Simulation summary

According to LDA (VWN), rock salt aluminum nitride (remark: doubtful: it includes the strain energy of another functional's geometry) has an E − EWZ of 97.06 meV atom⁻¹.
At the SevenNet-0 (machine-learned potential) level, In3Ga3As5Sb in Pm (+0.75% shear strain between [001] and [010]) shows a ΔE vs. the undeformed cell of 0.083 meV atom⁻¹ and a shear stress of 0.127 GPa.
According to PBEsol, InScO3 in P63/mmc has an E_form of -2.6 eV/atom.
According to HSE03, SnSSe in P3m1 has a computed minimum direct band gap of 1.400 eV.
In experiments on Fe (Im-3m), the Poisson's ratio is 0.28 (welded) and the longitudinal speed of sound is 5950 m/s (polycrystal, electrolytic). In experiments on Fe (cubic), the transverse speed of sound is 3.23 km/s (0 K). In experiments on Fe (α, Im-3m), the Debye temperature is 467 K (bulk). At the PBE level, iron in Fm-3m (remark: doubtful) shows an elastic tensor component C44 of 246.9 GPa, a VRH Poisson's ratio of 0.245, a longitudinal wave speed cL in a polycrystal of 7.591 km s⁻¹, a shear sound speed (polycrystalline) of 4.414 km s⁻¹ and a Debye temperature from elastic constants of 669.9 K.
At the PBE+D3(BJ) level, WVS2Te2 in P-6m2 shows a magnetization M of 0.2 μB per atom.
According to PET-OMAD-S (machine-learned potential), Tl2As2SnS6 in P-3 (-2.4% biaxial strain in the (0001) plane) has a ΔE vs. the undeformed cell of 8.168 meV atom⁻¹ and a mean in-plane normal stress in the tension-positive convention of -2.086 GPa.
Experiment gives AlTaO4 (Pbcn) a = 4.473, b = 11.308, c = 4.775 Å (diffraction, on the paper's own axes). Experiment gives unstrained AlTaO4 (alumotantite, Pbcn) a density of 7.47 g/cm³. At the PBEsol level, alumotantite (aluminum tantalate) (+0.5% isotropic strain within the (001) plane) shows a lattice parameter along the a axis of 4.497 angstrom, a unit-cell edge length b of 11.35 angstrom, a lattice constant c of 4.747 angstrom, a ρ of 7.453 g/cc, an average nearest-neighbor distance ⟨dNN⟩ of 1.892 angstrom and a shortest center-to-vertex distance in the Al coordination polyhedron of 1.878 angstrom.
At the rev-vdW-DF2 level, Pt2Se3Te in P3m1 (-0.8% biaxial strain in the (0001) plane) shows a lattice parameter along the a axis of 3.635 angstrom, a lattice constant c of 11.44 angstrom, a ρ of 9.575 g/cc, an average nearest-neighbor distance ⟨dNN⟩ of 2.606 angstrom, a shortest center-to-vertex distance in the Te coordination polyhedron of 2.699 angstrom and a distance from tellurium to the furthest atom in its first coordination sphere of 2.699 angstrom.
According to optB88-vdW, Sc3In2AlN6 in P3m1 (+0.75% isotropic strain within the (0001) plane) has a computed Eg of 0.8 eV.
Experimentally, unstrained SiC (2H wurtzite, P63mc) has a density of 3.2 g/cm³ (single crystal, X-ray density, X-ray diffraction). Experimentally, unstrained SiC (2H, P63mc) has a = 3.081, c = 5.037 Å (300 K). At the PBEsol level, 2H-silicon carbide (+0.8% isotropic strain within the (10-10) plane) shows a lattice constant c of 5.098 angstrom, a ρ of 3.160 g/cc, an average nearest-neighbor distance ⟨dNN⟩ of 1.890 angstrom, a shortest center-to-vertex distance in the Si coordination polyhedron of 1.890 angstrom, a distance from silicon to the furthest atom in its first coordination sphere of 1.913 angstrom and a lattice strain perpendicular to the (10-10) planes of -0.267 %.
When unstrained ZrO2 (P21/c) is measured, the volume is 11.74 Å³/atom (diffraction). According to PBEsol, monoclinic ZrO2 in P21/c (+2.4% uniaxial strain along [100]) has an average volume per atom of 12 Å³/atom.
At the rigid-ion Morse (force field) level, Ba3MgSn4O12 in Pmm2 (remark: without LO-TO splitting) shows a highest Γ-point phonon frequency of 846 1/cm.
According to GFN1-xTB (tight binding), a 2D sheet of ordered MoSe1.5S0.5 has a computed Eg of 1.3 eV.
At the r²SCAN level, ZrSe in P63/mmc (keeping the ZrTe lattice) shows a computed Eg of 0.0 eV.
According to PBEsol, SnWO5 in Pm has a lattice parameter along the a axis of 3.794 angstrom, a unit-cell edge length b of 3.778 angstrom, a lattice constant c of 6.730 angstrom, a ρ of 6.650 g/cc, an average nearest-neighbor distance ⟨dNN⟩ of 1.898 angstrom and a lattice angle β of the conventional cell of 98.02 deg.
At the PET-OMat-S (machine-learned potential) level, MoGa4 in Immm shows an average volume per atom of 18 Å³/atom.
At the GFN1-xTB (tight binding) level, NbMoS3Se in P3m1 shows an average volume per atom of 17 Å³/atom.
At the SevenNet-l3i5 (machine-learned potential) level, ThFeSe3 in Cmcm shows an average volume per atom of 21 Å³/atom.
According to PBE, Ti5SnN6 in C2/m (+4.5% biaxial strain in the (001) plane) has a lattice parameter along the a axis of 16.57 angstrom, a unit-cell edge length b of 3.187 angstrom, a lattice constant c of 5.261 angstrom, a ρ of 5.661 g/cc, an average nearest-neighbor distance ⟨dNN⟩ of 2.169 angstrom and a shortest center-to-vertex distance in the Ti coordination polyhedron of 2.117 angstrom.
At the PET-OMAD-S (machine-learned potential) level, Cd3SeTe2 in I-4m2 (uniaxial strain ∥ [100]: -2.4%) shows a ΔE vs. the undeformed cell of 2.440 meV atom⁻¹ and a σ (uniaxial, tension positive) of -1.010 GPa.
According to HSE06@PBE, AgMg2GaSe4 in Pmn21 (biaxially strained by +3.6% in the (010) plane, cell otherwise fixed) has a computed minimum direct band gap of 2.176 eV.
According to HSE06, Ge2Sc2S2Te3 in Cm (pressurized to 3 GPa) has a computed Eg of 1.0 eV.
According to PET-OMAD-S+D3(BJ) (machine-learned potential), LiAuI4 in P21/c (+1.5% isotropic strain within the (001) plane) has a ΔE vs. the undeformed cell of 1.469 meV atom⁻¹ and a mean in-plane normal stress in the tension-positive convention of 0.522 GPa.